Simulation summary

compound; symmetry; method; atomic volume [Å³/atom]; expt.
dibismuth tetroxide; I41/amd; r²SCAN; 18; BiO2 (P21/m): volume 23.80 Å³/atom (298 K, diffraction)